Crystal; Space group; System; Functional; Remark; Computed lowest direct bandgap [eV]; observed
orthorhombic SiS2; -; -; WC; -; 2.925; -
PbSb2O6; P-31m; +1.6% biaxial strain in the (10-10) plane; HSE06@PBE; -; 3.694; -
CaF2; Fm-3m; +1.5% uniaxial strain along [110], other dimensions held; LDA; -; 7.082; unstrained CaF2 (Fm-3m): smallest direct gap = 12.1 eV (far-UV reflectance)
hexagonal indium gallium aluminum sulfide In2GaAlS6; P-6m2, No. 187; -; PBE+D3(BJ)-ATM; -; 0.380; -
trigonal yttrium aluminum nitride YAl2N3; P-3m1, No. 164; -; PBE+D2; -; 1.470; -
rhombohedral scandium yttrium nitride ScYN2; R-3m, No. 166; -; HSE06; -; 1.703; -
trigonal scandium indium gallium nitride ScInGaN3; P3m1, No. 156; uniaxially strained by +2.25% along [1-100]; HSE03; -; 1.611; -
Ca2In2O5; Ima2; -0.5% biaxial strain in the (001) plane; HSE06@PBE; -; 2.289; -
monoclinic CSi2N4; P21/m, No. 11; -; GFN1-xTB (tight binding); -; 3.802; -
rhombohedral NaAgClBr; R3m, No. 160; -; HSE06@PBE; -; 3.722; -
matlockite (PbFCl); P4/nmm, No. 129; +1.5% (001) biaxial strain; HSE06@PBE; -; 4.507; unstrained PbFCl (P4/nmm): band gap = 5.2 eV (single crystal, reflection spectroscopy)
triclinic cesium strontium bromide CsSrBr3; P1, No. 1; -; GW (G₀W₀@PBE); -; 6.484; -
hexagonal CdSe; -; -; r²SCANh; -; 1.566; band gap = 1.7 eV (300 K)
orthorhombic hafnium tungsten oxide HfWO5; Pmc21, No. 26; fixed TiWO5 cell; PBEsol; -; 3.056; -
trigonal HfZr2S5Se; P3m1, No. 156; sheared by +4.5% between the [1-100] and [11-20] axes; PBE+D3(BJ); doubtful: the gap is so narrow that the bands may be crossed or inverted; 0.686; -
tetragonal cadmium tin oxide CdSnO2; P4mm, No. 99; -; LDA; -; 1.092; -
rhombohedral scandium indium nitride Sc3In2N5; R-3m, No. 166; -; PBE; -; 1.237; -
trigonal Al4Se3S; P3m1, No. 156; +2.4% equibiaxial strain in (0001), other strain components zero; PBE+D3; -; 1.660; -
Rb2TeCl3Br3; R3m; -; HSE06@PBE; -; 3.185; -
monoclinic hafnium zirconium oxide HfZrO4; Pc, No. 7; -; PBEsol; -; 4.220; -
SiGe; Pmm2; +1.6% biaxial strain in the (001) plane; PBE0@PBE; -; 1.545; -
W2S3Se; -; freestanding sheet; HSE06; -; 2.262; -
rhombohedral cadmium chloride CdCl2; R-3m, No. 166; uniaxially strained by +0.75% along [1-100]; HSE06@PBE; -; 4.883; unstrained CdCl2 (R-3m): band gap = 6.4 eV (single crystal, near-normal-incidence reflectance)
perovskite KTaO3; -; -; PBEsol; -; 2.747; smallest direct gap = 4.35 eV (single crystal, spectroscopic ellipsometry)